Computed values

With r²SCAN, we obtain for RhCs2Br5 in P4/mmm a mass density of 4.213 g cm⁻³, a mean nearest-neighbour distance of 2.824 angstrom, an a-axis lattice constant of 7.658 angstrom, a c-axis length of 5.163 angstrom and an average Br-site bond length (first coordination sphere) of 2.529 angstrom.
With r²SCAN, we obtain for Rh7V in P-6m2 a mass density of 11.78 g cm⁻³, a mean nearest-neighbour distance of 2.653 angstrom, an a-axis lattice constant of 5.403 angstrom, a c-axis length of 4.300 angstrom and a mean distance d_avg of the 12 nearest atoms from the Rh site of 2.679 angstrom.
With HSE06+D3, we obtain for CAl4Cl6O in R3m a mass density of 1.762 g cm⁻³, a mean nearest-neighbour distance of 1.945 angstrom, an a-axis lattice constant of 12.61 angstrom, a c-axis length of 7.158 angstrom and an average Al-site bond length (first coordination sphere) of 2.240 angstrom.
With r²SCAN, we obtain for La4PTe2O in P2/m a mass density of 6.384 g cm⁻³, a mean nearest-neighbour distance of 2.891 angstrom, an a-axis lattice constant of 7.219 angstrom, a cell parameter along the b axis of 4.220 angstrom, a c-axis length of 7.721 angstrom and a conventional unit cell angle β of 108.4 deg.
When BiNiTb (F-43m) is measured, a = 6.413 Å (polycrystal, powder X-ray diffraction). Calculations on half-Heusler BiNiTb with PBEsol yield a mass density of 10.83 g cm⁻³, a mean nearest-neighbour distance of 2.769 angstrom, an a-axis lattice constant of 6.395 angstrom and a mean distance d_avg of the 4 nearest atoms from the Tb site of 2.769 angstrom.
As measured, Zn2CaSi2 (I4/mmm) has a = 4.173, c = 10.576 Å (single crystal, single-crystal X-ray diffraction). With r²SCAN, we obtain for Zn2CaSi2 in I4/mmm a mass density of 4.205 g cm⁻³, a mean nearest-neighbour distance of 2.578 angstrom, an a-axis lattice constant of 4.211 angstrom and a c-axis length of 10.11 angstrom.
With r²SCAN, we obtain for Al3Cd7 in C2/m a mass density of 7.036 g cm⁻³, a mean nearest-neighbour distance of 2.978 angstrom, an a-axis lattice constant of 16.09 angstrom, a cell parameter along the b axis of 4.293 angstrom, a c-axis length of 6.031 angstrom and a conventional unit cell angle β of 100.6 deg.
Calculations on Lu3La5Sb8 in R-3m with r²SCAN yield a mass density of 6.984 g cm⁻³, a mean nearest-neighbour distance of 3.155 angstrom, an a-axis lattice constant of 9.043 angstrom, a c-axis length of 22.09 angstrom and a mean distance d_avg of the 6 nearest atoms from the Lu site of 3.116 angstrom.
With r²SCAN, we obtain for PdAgZnAl in P42/mmc a mass density of 8.584 g cm⁻³ and a mean nearest-neighbour distance of 2.684 angstrom.
Calculations on ordered GeSTe0.5Se0.5 in Pmc21 with r²SCAN+D3(BJ) yield a mass density of 5.025 g cm⁻³, a mean nearest-neighbour distance of 2.490 angstrom, an a-axis lattice constant of 3.493 angstrom, a cell parameter along the b axis of 6.234 angstrom, a c-axis length of 12.62 angstrom and a mean distance d_avg of the 6 nearest atoms from the Ge site of 2.545 angstrom.
Calculations on VHf2Se4Te2 in P3m1 with rev-vdW-DF2 yield a mass density of 7.033 g cm⁻³, a mean nearest-neighbour distance of 2.698 angstrom, an a-axis lattice constant of 3.629 angstrom, a c-axis length of 20.27 angstrom and a mean distance d_avg of the 6 nearest atoms from the Hf site of 2.688 angstrom.
Calculations on Zn3Ga2RuLa3 in P-62m with r²SCAN yield a mass density of 7.167 g cm⁻³, a mean nearest-neighbour distance of 2.709 angstrom, an a-axis lattice constant of 6.952 angstrom, a c-axis length of 4.724 angstrom and a mean distance d_avg of the 15 nearest atoms from the La site of 3.393 angstrom.
Calculations on PtAl2SnO6 in R3 with r²SCAN yield a mass density of 7.413 g cm⁻³, a mean nearest-neighbour distance of 1.928 angstrom, an a-axis lattice constant of 5.139 angstrom, a c-axis length of 13.63 angstrom and a mean distance d_avg of the 6 nearest atoms from the Al site of 1.963 angstrom.
With PBEsol, we obtain for MgErIr4 in F-43m a mass density of 15.85 g cm⁻³, a mean nearest-neighbour distance of 2.758 angstrom, an a-axis lattice constant of 7.384 angstrom and a mean distance d_avg of the 16 nearest atoms from the Er site of 3.096 angstrom.
With HSE06, we obtain for SrMg2Te3 in P-3m1 a mass density of 4.862 g cm⁻³, a mean nearest-neighbour distance of 3.038 angstrom, an a-axis lattice constant of 4.360 angstrom, a c-axis length of 10.77 angstrom and a mean distance d_avg of the 6 nearest atoms from the Mg site of 3.004 angstrom.
Calculations on Zr4N3 in R-3m with r²SCAN yield a mass density of 6.952 g cm⁻³, a mean nearest-neighbour distance of 2.285 angstrom, an a-axis lattice constant of 3.264 angstrom, a c-axis length of 31.61 angstrom and an average Zr-site bond length (first coordination sphere) of 2.295 angstrom.
With r²SCAN, we obtain for Hg3Mg5S7Se in P3m1 a mass density of 4.382 g cm⁻³, a mean nearest-neighbour distance of 2.480 angstrom, an a-axis lattice constant of 4.111 angstrom, a c-axis length of 26.58 angstrom and a mean distance d_avg of the 4 nearest atoms from the Mg site of 2.479 angstrom.
With r²SCAN+rVV10, we obtain for RePt3S8 in C2/m a mass density of 7.680 g cm⁻³, a mean nearest-neighbour distance of 2.385 angstrom, an a-axis lattice constant of 21.49 angstrom, a cell parameter along the b axis of 3.457 angstrom, a c-axis length of 6.212 angstrom and a conventional unit cell angle β of 105.6 deg.
Calculations on W2Cr3 in C2/m with r²SCAN yield a mass density of 13.05 g cm⁻³, a mean nearest-neighbour distance of 2.560 angstrom, an a-axis lattice constant of 12.31 angstrom, a cell parameter along the b axis of 4.200 angstrom, a c-axis length of 5.206 angstrom and a conventional unit cell angle β of 98.17 deg.
With r²SCAN, we obtain for TiTa2NiAl8 in Fmmm (Fmmm order with 100% unlike pairs) a mass density of 6.213 g cm⁻³, a mean nearest-neighbour distance of 2.694 angstrom, an a-axis lattice constant of 7.839 angstrom, a cell parameter along the b axis of 7.849 angstrom and a c-axis length of 23.78 angstrom.
Calculations on Cr3P2 in P4/mbm with PBEsol yield a mass density of 6.312 g cm⁻³, a mean nearest-neighbour distance of 2.301 angstrom, an a-axis lattice constant of 5.888 angstrom, a c-axis length of 3.307 angstrom and an average P-site bond length (first coordination sphere) of 2.265 angstrom.
Calculations on TiSn4Se8Te2 in P3m1 with r²SCAN+rVV10 yield a mass density of 5.821 g cm⁻³, a mean nearest-neighbour distance of 2.722 angstrom, an a-axis lattice constant of 3.830 angstrom, a c-axis length of 31.66 angstrom and a mean distance d_avg of the 6 nearest atoms from the Sn site of 2.763 angstrom.
Calculations on Sn2CuNi4Sb in I4/mmm with r²SCAN yield a mass density of 8.298 g cm⁻³, a mean nearest-neighbour distance of 2.496 angstrom, an a-axis lattice constant of 5.063 angstrom, a c-axis length of 10.27 angstrom and a mean distance d_avg of the 6 nearest atoms from the Cu site of 2.499 angstrom.
With r²SCAN, we obtain for Pb5Si4C3 in Pm a mass density of 7.084 g cm⁻³, a mean nearest-neighbour distance of 2.106 angstrom, an a-axis lattice constant of 7.332 angstrom, a cell parameter along the b axis of 3.930 angstrom, a c-axis length of 9.641 angstrom and a conventional unit cell angle β of 92.11 deg.